{"formula": "NaCl-type NaBr", "experiment": "refractive index 1.6412 (B1, at 589 nm)", "xc": "r2SCAN0", "remark": "of the electrons alone, at long wavelengths", "refractive index": 1.62, "optical anisotropy Δn": 0.000}
{"formula": "MgAgAs-type HfNiSn", "xc": "BEEF-vdW", "formation enthalpy [eV/atom]": -0.6}
{"formula": "AlB2-type YB₂", "xc": "vdW-DF-cx", "formation enthalpy [eV/atom]": -0.7}
{"formula": "empressite (AgTe)", "experiment": "a = 20.1, b = 8.882, c = 4.614 Å (diffraction, on the paper's own axes)", "xc": "DFT-r2SCAN", "unit-cell parameter a [Å]": 20.045, "b-axis lattice constant [Å]": 8.989}
{"formula": "Heusler Mn2VAl", "sg": "Fm-3m", "xc": "AM05", "volume per atom [Å3/atom]": 12}
{"formula": "spinel CdCr2Se4", "sg": "Fd-3m", "experiment": "bulk modulus 81 GPa (powder, 300 K, synchrotron XRD in helium)", "xc": "PBE+U", "bulk elastic modulus [GPa]": 61}
{"formula": "Co₃O₄", "sg": "Fd3̄m, cubic", "experiment": "bulk modulus 190 GPa", "xc": "vdW-DF-cx", "bulk elastic modulus [GPa]": 224}
{"formula": "Nb₄AlC₃ MAX phase", "xc": "PBE0", "bulk elastic modulus [GPa]": 239}